Calculated properties

Q: What does r²SCAN+D3(BJ) give for PSF₃ (space group Pmn2₁) (at p = 1.5 GPa)?
A: The volume is 16.2 Å³ per atom.

Task: estimate the r²SCAN+SOC result for TaNb₃C₃ (space group R3m).
Answer: volume 12.4 Å³ per atom

Q: What does PET-OMat-S (machine-learned potential) give for Nb2WC2 (space group R3m)?
A: The volume is 12.7 Å³ per atom.

Q: What does hybrid DFT (HSE06) give for Ti4AgAl3 (space group I4/mmm)?
A: The volume is 16.2 Å³ per atom.

Q: What does DFT (LDA) give for BaPt₃Cu₂ (space group P6/mmm)?
A: The volume is 17.2 Å³ per atom.

Q: What does DFT-PBEsol give for BaPt₂As (space group I4̄2d)?
A: The volume is 27.0 Å³ per atom.

Q: What does hybrid DFT (HSE06) give for Ca2AlSn3Ge4 (space group Cm)?
A: The volume is 25.2 Å³ per atom.

Q: What does r²SCAN+rVV10 give for Hf2SiS6 (space group P-31m)?
A: The volume is 21.4 Å³ per atom.

Q: What does DFT-PBEsol give for Ta₂CrFe (space group Fm3̄m) (under biaxial strain of +2% in the (001) plane)?
A: The volume is 14.4 Å³ per atom.

Task: estimate the vdW-DF3-opt2 result for WMoVC3 (space group P-6).
Answer: volume 10.0 Å³ per atom

Q: What does r²SCAN+SOC give for Au₃SeF₂ (space group Immm)?
A: The volume is 18.2 Å³ per atom.

Q: What does EAM (force field) give for Ni4Au (space group R-3m) (at 2 GPa)?
A: The volume is 12.2 Å³ per atom.

Q: What does rVV10 give for beta-PbO (space group Pbcm) (-1% biaxial strain in the (100) plane)?
A: The volume is 19.7 Å³ per atom.
Measurements on unstrained PbO (Pbcm) find a volume of 19.30 Å³/atom (diffraction).

Q: What does hybrid DFT (HSE06) give for Ag₃Au₂Sn (space group C2)?
A: The volume is 18.4 Å³ per atom.

Task: estimate the SCAN+rVV10 result for K₂BeO₂ (space group I4/mmm).
Answer: volume 17.7 Å³ per atom

Task: estimate the DFT (LDA) result for NaCdSb (space group P4/nmm).
Answer: volume 25.4 Å³ per atom